Calculated properties

formula  symmetry  method  elastic constant C33 [GPa]  elastic constant C44 [GPa]  elastic constant C66 [GPa]  expt.
monoclinic Ni3 Sn4  C2/m  r2SCAN0  201  84.0  49.7  -
Mo2N  I41/amd  PBEsol  416  59.3  158  -
DyVO4  I41/amd  r2SCAN+D3  336  50.2  17.5  C66 15 GPa
B27 iron monoboride  -  optB86b-vdW  521  205  198  -
hcp scandium  P6_3/mmc  HSE06  141  40.1  34.4  C33 107 GPa (single crystal), C44 27.7 GPa (single crystal), C66 26.8 GPa (hcp, single crystal, 298 K)
CaTi2O4-type magnesium chromite  -  optB86b-vdW  370  120  123  -
rhombohedral BiFeO3  R3c  r2SCAN+D4  158  36.2  51.6  C44 40 GPa (by acoustic pump-probe spectroscopy, on a single crystal)
θ-copper dialuminide  -  PBE+D3  200  30.9  48.9  -